crystal; space group; functional; result; lab value
HfRu₃B; P4/mbm, #127; DFT (r2SCAN); formation energy -0.53 eV/atom; -
NaAuF₆; R3̄, #148; DFT (r2SCAN); volume 14.3 Å³/atom; -
CsCoF₄; P4/mmm, #123; r2SCAN+rVV10; "largest atomic moment 3.00 μB; magnetisation 0.00 T; lead of parallel spins over the best other order -168 meV per magnetic atom"; -
delafossite AgCrO₂; R3̄m, #166; r2SCAN+U; computed least direct gap 2.28 eV; smallest direct gap = 2.9 eV (powder, diffuse reflectance)